## tetragonal BaPbO3
PBEsol results
atomic volume: 15.6 Å³ per atom
expt.: BaPbO3 (C2/m): volume 15.47 Å³/atom (diffraction)

## Zn2MgO3 [P-3m1, #164]
MACE-MPA-0 (machine-learned potential) results
atomic volume: 10.0 Å³ per atom

## LiCdPTe4 [I-4]
HSE12 results
atomic volume: 34.2 Å³ per atom

## Ta3Mo2Co [P4/mmm]
HSE06 results
atomic volume: 15.8 Å³ per atom

## MgPtRhIn [F-43m]
rSCAN results
atomic volume: 16.1 Å³ per atom

## BaTa2Se6 [P-31m]
TPSS results
atomic volume: 31.2 Å³ per atom

## Ta5VC3 [P3m1, #156]
MACE-MPA-0 (machine-learned potential) results
atomic volume: 13.4 Å³ per atom

## AgF2 [P2_1/c, #14]
PBEsol results
atomic volume: 15.0 Å³ per atom
expt.: AgF2 (Pbca): volume 13.80 Å³/atom (diffraction)